Simulation summary

According to MN12-SX, SrPbGeSe4 [Ama2, No. 40] (+3.6% [100]/[010] shear strain) has an E_onset (α = 10 μm⁻¹) of 2.694 eV, a power reflection coefficient at 589 nm of 26.30 %, a real refractive index (589 nm) of 3.106, an optical extinction coefficient at a wavelength of 589 nm of 0.001, a real refractive index (193 nm) of 1.975 and an optical extinction coefficient at a wavelength of 193 nm of 1.980.
At the PBEsol level, VTi2Si3C6 [P3m1, No. 156] shows an average DOS within approximately ±0.4 eV of the Fermi level of 0.304 states/eV per atom.
According to PBEsol, BaCo2Si [Pmmn, No. 59] has a ΔH_f of -0.26 eV per atom.
At the PBEsol+D3(BJ)-ATM level, delafossite LaCuO2 [R-3m] (+0.8% biaxial strain in the (10-10) plane) shows an E(ε) − E(0) of 1.339 meV per atom and a ⟨σ_∥⟩ (tension positive) of 1.545 GPa.
According to r2SCAN, Ba2YZrO6 [C2/m] (+1.5% biaxial strain in the (010) plane) has a mean atomic volume of 16.2 Å³ per atom.
According to LDA, ZnYGaSe2Te2 [C2] has a hole effective mass m_h* harmonically averaged over directions of 0.503 m_0.
At the OFR2 level, WZ InP shows a hole effective mass m_h* harmonically averaged over directions of 0.178 m_0. In the lab, InP (P63mc) shows a hole mass of 0.25 m_e (nanostructure, in the basal plane, magneto-photoluminescence up to 29 T).
According to HISS, Mn4Co8ZnIn3 [Pm-3m] (+1% biaxial strain in the (110) plane) has a net magnetic moment μ of 1.85 Bohr magnetons per atom.
At the r2SCAN+D3(BJ) level, Zr4Pd5In [P4/mmm, No. 123] (uniaxial strain ε = +2% along [110]) shows an average DOS within approximately ±0.2 eV of the Fermi level of 0.880 states/eV per atom.
At the PBEsol level, SrZnGe2O6 [R-3, No. 148] (remark: without LO-TO splitting) shows a highest phonon wavenumber at q = 0 (without LO–TO splitting) of 635 cm-1.
According to MS2, β-Bi2O3 has a mean atomic volume of 16.8 Å³ per atom. As measured, it has a volume of 16.91 Å³/atom (diffraction).
At the rev-vdW-DF2 level, Ge3SiC4 [P-6m2, No. 187] shows a ΔH_f of 0.70 eV per atom.
According to mBEEF, Ta11Cr [Cmmm, No. 65] (pressure: 4 GPa) has an average DOS within approximately ±0.4 eV of the Fermi level of 1.234 states/eV per atom.
According to HSE06, In4NAs3 [P3m1, No. 156] (uniaxial strain ε = +2% along [0001]) has a calculated E_g of 0.00 eV.
According to TASK, Ag2TeI6 [R-3, No. 148] has a calculated E_g (direct) of 2.086 eV.
According to r2SCAN, Zr2Nb3CrN6 [P3m1, No. 156] has a net magnetic moment μ of 0.21 Bohr magnetons per atom.
According to HSE06, CdSiO3 [P21/c] (+2% uniaxial strain along [010], other dimensions held) has a calculated E_g (direct) of 4.402 eV. Experimentally, unstrained CdSiO3 (P21/c) has a band gap of 5.1 eV (powder, 10 K, synchrotron UV-VUV luminescence excitation edge).
According to HSE06, Ta4Mo3Ir [Pmmm, No. 47] (+1.6% biaxial strain parallel to (001)) has a calculated E_g of 0.00 eV.
According to LDA+U, MnRhCl6 [C2, No. 5] (parallel spins) has a net magnetic moment μ of 0.50 Bohr magnetons per atom.
At the r2SCAN+D3(BJ)-ATM level, Zr5NbC5 [C2/m, No. 12] (uniaxial strain ε = +0.75% along [001]) shows a mean atomic volume of 13.8 Å³ per atom.
According to PBEsol, A15 V3Pt [Pm-3n] has a ΔH_f of -0.45 eV per atom.
According to OFR2, TaTiSi4 [P2/c] (+1.5% biaxial strain in the (100) plane) has an average DOS within approximately ±0.4 eV of the Fermi level of 0.304 states/eV per atom.
According to r2SCAN, Cs4KCuO2Se [P4/mmm, No. 123] has a polycrystalline shear modulus in the Voigt-Reuss-Hill approximation of 8.14 GPa, a Young's modulus (Voigt–Reuss–Hill average) of 21.72 GPa, a c11 of 38.30 GPa, a c12 of 9.71 GPa and a c13 of 13.38 GPa.
According to PBEsol, MnCdAl2 [I4/mmm] (on the lattice of MnGaAl2) has an average nearest-neighbor distance of 2.644 angstrom and a mean bond length between the Cd site and its 12 nearest neighbours of 2.691 angstrom.
According to r2SCAN, CaRh2Sn7 [I4/mmm, No. 139] has a mean atomic volume of 23.3 Å³ per atom.
At the PBEsol level, MgCoAl4O8 [F-43m, No. 216] shows a largest atomic spin magnetic moment of 2.408 Bohr magnetons, an isotropic Poisson ratio (VRH) of 0.292, a speed of sound (longitudinal, polycrystalline) of 9.012 km s⁻¹, a transverse elastic wave velocity in the polycrystal of 4.884 km s⁻¹ and a Debye temperature from elastic constants of 766.7 K.
According to optPBE-vdW, BaMgCu5P2 [P4/mmm, No. 123] (in the unit cell of BaMgNi5P2) (remark: doubtful) has an average DOS within approximately ±0.2 eV of the Fermi level of 0.240 states/eV per atom.
According to PBEsol, NbFe6Ir [P4/mmm, No. 123] has a ΔH_f of -0.03 eV per atom.
According to r2SCAN, Sr2MnO3 [C2/c, No. 15] (-1% biaxial strain parallel to (001)) (remark: not the ground state) has an a-axis length of 5.591 angstrom, a unit-cell edge length b of 10.98 angstrom, a unit cell dimension c of 12.12 angstrom, a crystallographic density D_x of 4.980 g/cc, an average nearest-neighbor distance of 2.151 angstrom and a smallest first-neighbour distance of strontium of 2.439 angstrom.
At the r2SCAN level, La3Fe2Ge2 [Immm, No. 71] shows an average DOS within approximately ±0.2 eV of the Fermi level of 0.755 states/eV per atom.
According to OFR2, ScBiS2 [C2/c] has an average DOS within approximately ±0.2 eV of the Fermi level of 0.128 states/eV per atom.
According to r2SCAN, CrRu6Sn [P4/mmm] has a ΔH_f of 0.18 eV per atom.